Simulation summary

| Compound | Space group | System | Theory | Result | observed |
|---|---|---|---|---|---|
| NbWMoS6 | Cm | -3% biaxial strain in the (010) plane | r²SCAN+D3(BJ) | cell length a 11.82 Å; cell length b 3.265 Å; c lattice constant 9.306 Å; mass per unit volume 6.025 g/cm³; mean nearest-neighbour distance 2.391 Å; shortest Mo–X distance (X in the first shell) 2.370 Å | - |
| Al7Cu2Ru5 | P4/mmm | +1.6% (001) biaxial strain | r²SCAN | strain component in the direction normal to (001) -1.143 % | - |
| NbPb2LuO6 | P4/mmm | - | MACE-MPA-0 (machine-learned potential) | formation enthalpy -2.4 eV atom⁻¹ | - |
| InAu2 | P6_3/mmc | at 2.5 GPa | AM05 | mean density of states in a window of roughly ±0.2 eV centred on E_F 0.270 states/eV per atom | - |
| MoWO6 | P4/nmm | +1% (001) biaxial strain | HSE06@PBE | theoretical bandgap energy 1.8 eV | - |
| W3Ta2ZrC6 | Cm | - | PET-OMat-S (machine-learned potential) | lowest zone-centre optic mode frequency (negative when imaginary) 57.81 cm-1 | - |
| MnAsO3 | R3m | - | PBEsol | formation enthalpy -1.4 eV atom⁻¹ | - |
| defect chalcopyrite Al2CdS4 | I-4 | - | r²SCAN | volume 23 A^3/atom | volume = 22.82 Å³/atom (diffraction) |